tetragonal dicobalt boride (space group I4/mcm), at 8 GPa | DFT (r2SCAN) | mean density of states in a window of roughly ±0.2 eV centred on E_F 0.496 states/eV per atom | DOS spin polarization near E_F -50.94 % | maximum site-projected spin moment 1.411 Bohr magnetons [lab value: Co2B (I4/mcm) at ambient pressure: ordered moment 0.764 μB (for Co, saturation magnetization)]
Cu3Ti-type Cu₃Sn | TM | mean density of states in a window of roughly ±0.2 eV centred on E_F 0.271 states/eV per atom
rhombohedral Pd₃TeSe₅ (space group R3) | r2SCAN+rVV10 | mean density of states in a window of roughly ±0.2 eV centred on E_F 0.401 states/eV per atom
Nb5Ag (space group Cmmm), +1.5% uniaxial strain along [100] | HSEsol | mean density of states in a window of roughly ±0.2 eV centred on E_F 0.723 states/eV per atom
hexagonal CaCu₂Au₃ (space group P6/mmm) | PBEsol+D3(BJ) | mean density of states in a window of roughly ±0.2 eV centred on E_F 0.404 states/eV per atom
SrMgSi3 (space group I-4m2), on the lattice of SrMgAl3 | DFT (PBEsol) | mean density of states in a window of roughly ±0.2 eV centred on E_F 0.319 states/eV per atom | polarization-averaged intraband plasma energy 3.901 eV | free-carrier plasma energy in the ab plane 3.942 eV | c-axis unscreened plasma energy 3.819 eV | ρ × λ (directional average) 23.26 10⁻¹⁶ Ω m² | ρ_0λ within the basal plane 22.73 10⁻¹⁶ Ω m²
hexagonal SrAg₅ (space group P6/mmm), (112̄0) plane strained biaxially by +1.5% | DFT-LDA | mean density of states in a window of roughly ±0.2 eV centred on E_F 0.399 states/eV per atom
WSe4 (space group P4/mcc) | DFT (r2SCAN) (remark: doubtful) | mean density of states in a window of roughly ±0.2 eV centred on E_F 0.478 states/eV per atom